According to PBEsol, V<sub>2</sub>CoAu [P4/mmm] has a volume of 13 Å³ per atom.

According to r2SCAN+rVV10, AuHgPb<sub>8</sub> [C222] has a volume of 29 Å³ per atom.

According to r2SCAN+D3(BJ), NbMo<sub>3</sub>S<sub>8</sub> [Pmm2] (biaxially strained by -2.4% in the (010) plane) has a volume of 17 Å³ per atom.

At the PET-OMat-S (machine-learned potential) level, Ru2CoNiSi8 [P4mm] (at 12 GPa) shows a volume of 13 Å³ per atom.

At the PBEsol level, MgSiN<sub>2</sub> [P-6m2] shows a volume of 10 Å³ per atom.

At the LDA level, Sn<sub>2</sub>AsI [R-3m] shows a volume of 29 Å³ per atom.

At the PBEsol level, ZrMoN<sub>2</sub> [P-3m1] (uniaxially strained by -2% along [0001]) shows a volume of 11 Å³ per atom.

At the PET-OMat-S (machine-learned potential) level, Ba<sub>2</sub>ZrSnO<sub>6</sub> [Fm-3m] (biaxially strained by +2% in the (001) plane) shows a volume of 15 Å³ per atom.

At the PBEsol level, CaPb<sub>2</sub>PSb [P3m1] shows a volume of 30 Å³ per atom.

Experiment gives unstrained RbNbO3 (Amm2) a volume of 13.63 Å³/atom (300 K, diffraction). At the PBEsol level, orthorhombic perovskite RbNbO<sub>3</sub> (biaxially strained by -1% in the (001) plane) shows a volume of 13 Å³ per atom.

At the PBEsol level, OsPAs [Pmn21] (at 4 GPa) shows a volume of 15 Å³ per atom.

Experimentally, ScAuGe (P63mc) has a volume of 18.34 Å³/atom (diffraction). According to PET-OMat-S (machine-learned potential), ScAuGe [P4<sub>2</sub>22] has a volume of 22 Å³ per atom.